CdHgZn2P2Br2 in Pmm2, orthorhombic | GGA-PBEsol | volume per atom 25.8 Å³ per atom
Sr2ZrSnO6 in Fm-3m, cubic | rigid-ion Morse (force field) | volume per atom 13.9 Å³ per atom
CoPt in R-3m | MEAM (force field) | volume per atom 13.6 Å³ per atom; vs observed: CoPt (P4/mmm): volume 13.34 Å³/atom (diffraction)
ScAlB2N4 in P3m1, trigonal | PET-MAD-S 1.6 (machine-learned potential) | volume per atom 9.1 Å³ per atom
HfZrTiN3 in Imm2 | GGA-PBE | volume per atom 11.3 Å³ per atom
YLuAl2O6 in R32, rhombohedral | SCAN | volume per atom 9.9 Å³ per atom
Ag3CuI4 in P-43m, cubic | GGA-PBEsol | volume per atom 31.5 Å³ per atom
ordered Mg0.25Cd0.75O in Pm, monoclinic | WC | volume per atom 15.2 Å³ per atom
ordered Al1.5Ga0.5O3 in Cm, monoclinic | LDA | volume per atom 9.6 Å³ per atom
wurtzite GaAs | MS2 | volume per atom 23.0 Å³ per atom; vs observed: GaAs (F-43m): volume 22.59 Å³/atom (diffraction)
L12 CuNi3 | GGA-PBE | volume per atom 11.1 Å³ per atom
CdZn2SeTe2 in P3m1, trigonal | PET-MAD-S 1.6 (machine-learned potential) | volume per atom 28.6 Å³ per atom